[DFT (LDA)] Mg2ZnO3 (space group P-3m1), -1% uniaxial strain along [0001]: mean atomic volume = 9 Å3/atom
[DFT-PBE] WNb2C3 (space group P-3m1), +1% isotropic strain within the (0001) plane: mean atomic volume = 11 Å3/atom
[MACE-MPA-0 (machine-learned potential)] Au2SnCO (space group Amm2): mean atomic volume = 18 Å3/atom
[rigid-ion Morse (force field)] Sr2ZrSnO6 (space group I4/m): mean atomic volume = 14 Å3/atom
[MACE-MPA-0+D3(BJ) (machine-learned potential)] LaScO3 (space group P-3m1): mean atomic volume = 14 Å3/atom [measured: LaScO3 (Pnma): volume = 13.31 Å³/atom (diffraction)]
[PET-MAD-S 1.6 (machine-learned potential)] MgHgSeTe (space group Pmm2): mean atomic volume = 31 Å3/atom
[SevenNet-l3i5 (machine-learned potential)] TaSiC2 (space group P3m1): mean atomic volume = 12 Å3/atom
[DFT-PBEsol] PdAuSn8 (space group C222), +0.8% uniaxial deformation along [010]: mean atomic volume = 24 Å3/atom
[DFT-PBEsol] TlGeN2 (space group P63/mmc): mean atomic volume = 16 Å3/atom
[MACE-MPA-0 (machine-learned potential)] GeSiC2 (space group P3m1), +1.2% isotropic strain within the (11-20) plane: mean atomic volume = 12 Å3/atom
[PW91] δ-TiN, -1% uniaxial deformation along [001]: mean atomic volume = 10 Å3/atom [measured: unstrained TiN (Fm-3m): volume = 9.51 Å³/atom (diffraction)]
[SevenNet-l3i5+D3(BJ) (machine-learned potential)] SnTiO4 (space group Cmmm): mean atomic volume = 11 Å3/atom